Compound, Space group, Theory, Atomic volume [Å³ per atom], lab value
2H-WSe2, P63/mmc, r2SCAN, 21.8, volume 20.15 Å³/atom (diffraction)
Dy4RhAl, F-43m, r2SCAN, 25.2, -